First-principles data

* ordered Hf0.8Zr0.2Se2 (C2/m, monoclinic), two-dimensional (2D) nanosheet, N = 2 layers: PBE+D3(BJ) ionization potential 5.45 eV
* titanium indium carbide (Ti2InC) (P63/mmc, hexagonal): PBE density of states within about 0.2 eV of the Fermi level 0.305 states/eV per atom
* chromium tantalum oxide (CrTaO4) (Pmn21, orthorhombic), (100)-oriented surface, 4.5 Å thick film: PBEsol mean distance to the nearest neighbour 1.822 Å, distance between the film's outermost nuclei 5.894 Å, shortest distance between two atoms 1.734 Å
* NaCl-type BaTe, sulfur on the tellurium site, substituted fraction x = 1/16: revPBE calculated widest gap near the Fermi level 2.244 eV, calculated gap between filled and empty levels 2.244 eV
* titanium aluminum nitride (Ti3AlN4) (P-43m, cubic): PBEsol volume 11.5 Å³ per atom
* TiSiC2 (P3m1, trigonal), (11-20)-oriented surface, 6.5 Å thick film: PBEsol mean distance to the nearest neighbour 1.865 Å, distance between the film's outermost nuclei 5.099 Å, shortest distance between two atoms 1.794 Å
* tantalum silicide (Ta2Si) (I4/mcm, tetragonal): r2SCAN lattice constant a 6.169 Å, lattice constant c 5.048 Å [experiment: a = 6.157, c = 5.039 Å (Al2Cu type, tetragonal)]
* In3Ga2P3As2 (Imm2), (010) surface, 4.0 Å film: LDA ionization potential 5.29 eV
* platinum molybdenum selenide (PtMo3Se8) (Pmm2, orthorhombic): rVV10 density 7.080 g/cm³, mean distance to the nearest neighbour 2.577 Å, lattice constant a 3.387 Å, lattice constant b 13.06 Å, lattice constant c 5.911 Å, mean distance from Se to its 3 nearest neighbours 2.594 Å
* hexagonal Laves phase ZrAl2: r2SCAN (remark: doubtful: it includes the strain energy of another functional's geometry) energy of formation -0.61 eV per atom [experiment: formation enthalpy -0.5597 eV/atom (Knudsen effusion)]
* B2NP (R3m), (11-20) surface, 8.7 Å film: HSE06 electron affinity 4.16 eV
* ordered Mg0.5Zn0.5Se (P3m1, trigonal), (11-20)-oriented surface, 8.3 Å thick film: PET-OMat-S (machine-learned potential) surface energy 0.31 J/m²
* NiAs-type CrTe, (11-20)-oriented surface, 8.1 Å thick film: PBEsol work function 4.30 eV
* scandium indium nitride (Sc2InN3) (P-3m1, trigonal), neutral nitrogen self-interstitial, +3% biaxial strain in the (0001) plane (cubic {111}), 24-atom supercell: LDA net spin moment of the cell 1 μB, largest spin moment on one atom 0.164 μB
* Hf3Se2S4, two-dimensional (2D) nanosheet: PET-MAD-S 1.6 (machine-learned potential) (remark: doubtful: the cell and its end members may not have kept one structure) energy of mixing from HfSe2 and HfS2 as such sheets 2.556 meV/atom
* sodium beryllium oxide (Na2Be2O3) (P21/c, monoclinic), mercury on the sodium site, substituted fraction x = 1/8: MACE-MPA-0 (machine-learned potential) substitution energy 4.29 eV
* sodium aluminum germanide (NaAlGe) (P4/nmm, tetragonal), (100)-oriented surface, 4.2 Å thick film: r2SCAN electron affinity 2.88 eV
* NbAs2 (C2/m), (100) surface, 8.1 Å film: MS2 density of states within about 0.2 eV of the Fermi level 0.438 states/eV per atom
* ordered Cd0.5Zn0.5Se (P3m1, trigonal), (11-20)-oriented surface, 4.2 Å thick film: PBEsol calculated smallest direct gap 2.335 eV [experiment: bulk Cd0.5Zn0.5Se (alloy, F-43m): band gap 2.1 eV (experimental value quoted from Adachi's 2009 compilation)]
* SnSi3CGe3 (R3m, rhombohedral), neutral germanium vacancy defect, 32-atom host supercell, chemical potentials taken from the elemental phases: PBE defect formation energy 0.85 eV
* magnesium osmium hydride (Mg2OsH6) (Fm-3m, cubic), scandium on the magnesium site, substituted fraction x = 1/16: mBJ net spin moment of the cell 1 μB, largest spin moment on one atom 0.333 μB
* SnBiSbSe4 (R3m, rhombohedral), arsenic on the selenium site (next to 3 Bi and 3 Sb), substituted fraction x = 1/16: rev-vdW-DF2 substitution energy 0.92 eV
* Ga3PAsSb (Imm2), (100) surface, 8.2 Å film: PBE electron affinity 4.02 eV
* ZnSiN2 (R3m, rhombohedral), (11-20)-oriented surface, 7.6 Å thick film: PBE surface energy 0.99 J/m²
* LaYScAlO6 (R3, rhombohedral), strontium on the lanthanum site, substituted fraction x = 1/4: PBE substitution energy 3.62 eV
* AlBN2 (R3m, rhombohedral), (11-20)-oriented surface, 8.6 Å thick film: PBE ionization potential 5.03 eV
* SrB4S7 (Pmn21, orthorhombic): PBEsol+D3 calculated widest gap near the Fermi level 2.599 eV, calculated gap between filled and empty levels 2.599 eV
* ordered InAs0.6Sb0.4 (Imm2, orthorhombic), (100)-oriented surface, 9.0 Å thick film: PBE surface energy 0.38 J/m²
* Cs2TiPS (P2/m, monoclinic), selenium on the phosphorus site, substituted fraction x = 1/5: PBE (remark: doubtful) lattice constant a 3.644 Å, lattice constant c 3.743 Å
* FeNiB2 (Amm2): LDA calculated band gap 0.00 eV
* ordered Sn0.5Ge0.5Se, two-dimensional (2D) nanosheet: revTPSS calculated band gap 1.10 eV
* Na (P63/mmc): PBEsol (remark: doubtful) volume 35.5 Å³ per atom [experiment: volume 37.81 Å³/atom (5 K, diffraction)]